Compound & Symmetry & Case & observed & Functional & Result \\
\hline
Bi2Al2As3I3 & - & sheet & - & optB88-vdW & calculated minimum direct band gap 1.022 eV \\
WSnTe4 & P-6m2 & - & - & rev-vdW-DF2 & mean atomic volume 28.2 Å3/atom \\
MgTe & F-43m & - & band gap 3.6 eV & HSE06@PBE & calculated band gap 3.24 eV \\
Li2PtGa & F-43m & - & - & DFT (r2SCAN) & density of states within about 0.2 eV of the Fermi energy 0.322 states/eV per atom; average Fermi velocity 9.120 10⁵ m/s; modulus of rigidity (Hill average) 36.75 GPa; Young's modulus E in the Hill approximation 97.24 GPa; C11 111.5 GPa; C12 81.67 GPa \\
ZrTi2O6 & C2 & - & - & SevenNet-0 (machine-learned potential) & mean atomic volume 20.8 Å3/atom \\
MgSnSTe & P4/mmm & - & - & DFT (PBEsol) & E_form -0.61 eV per atom \\
hexagonal MnFeGa & P6_3/mmc, hexagonal & - & - & DFT (r2SCAN) & magnetic moment 1.95 μB per atom \\
monoclinic ZrSi2CGe2 & Cm, monoclinic & - & - & PET-OMAD-S (machine-learned potential) & bulk modulus B 100 GPa \\